First-principles data

Within PET-MAD-S 1.6 (machine-learned potential), tetragonal SiS2 in I-42d (remark: doubtful: it includes the strain energy of another functional's geometry) is found to have a total-energy difference E − E_Ibam of 14.34 meV per atom.
Within DFT-PBEsol, rutile FeF₂ is found to have a max. atomic spin moment m_s of 3.440 μ_B. Experiment gives FeF2 (P42/mnm) an ordered moment of 4.05 μB (rutile, powder, for Fe, neutron diffraction).